First-principles data

rhombohedral tungsten chloride WCl₆ in R3̄, P = 2 GPa by r2SCAN+D3(BJ) (remark: without LO-TO splitting) => highest optical phonon frequency at Γ 420 cm-1; vs experimental value: WCl6 (R-3) at ambient pressure: highest zone-centre phonon 409 cm⁻¹ (powder, 295 K, FT-Raman)
cubic Mg-Ir-Cu-Ga compound MgIrCuGa in F4̄3m by SG4 (remark: without LO-TO splitting) => highest optical phonon frequency at Γ 322 cm-1
tetragonal YOBr in P4/nmm by DFT-r2SCAN (remark: without LO-TO splitting) => highest optical phonon frequency at Γ 542 cm-1
rhombohedral InAl₃PSb₃ in R3m by DFT-PBEsol (remark: without LO-TO splitting) => highest optical phonon frequency at Γ 416 cm-1
NaAg3ZrTe4 in P-43m by MACE-MPA-0+D3(BJ) (machine-learned potential) (remark: without LO-TO splitting) => highest optical phonon frequency at Γ 221 cm-1
tetragonal hafnium ruthenium boride HfRu₂B₂ in I4/mmm, P = 12 GPa by DFT-HSE06 (remark: without LO-TO splitting) => highest optical phonon frequency at Γ 507 cm-1
hexagonal cesium beryllium arsenide CsBeAs in P6₃/mmc by PET-MAD-S 1.6 (machine-learned potential) (remark: without LO-TO splitting) => highest optical phonon frequency at Γ 510 cm-1
Ga2Al3Bi5 in I-4m2, on the lattice of Ga2Al3Sb5 by DFT-PBEsol (remark: without LO-TO splitting) => highest optical phonon frequency at Γ 338 cm-1
YNbO4 in F-43m by WC (remark: without LO-TO splitting) => highest optical phonon frequency at Γ 961 cm-1; vs experimental value: YNbO4 (M fergusonite (monoclinic), C2/c): highest zone-centre phonon 832 cm⁻¹ (Raman-active modes only, Raman spectroscopy)
Ga3AlP2As2 in Fmm2, +5.4% shear strain between [010] and [001] by DFT-r2SCAN (remark: without LO-TO splitting) => highest optical phonon frequency at Γ 428 cm-1
trigonal cadmium mercury zinc selenide Cd₂HgZn₃Se₆ in P3m1, in the Cd₂HgZn₃S₆ lattice by DFT-PBEsol (remark: without LO-TO splitting) => highest optical phonon frequency at Γ 279 cm-1
Al5As2Sb3 in R-3m, -3% biaxial strain in the (11-20) plane by PET-OMAD-S (machine-learned potential) (remark: without LO-TO splitting) => highest optical phonon frequency at Γ 294 cm-1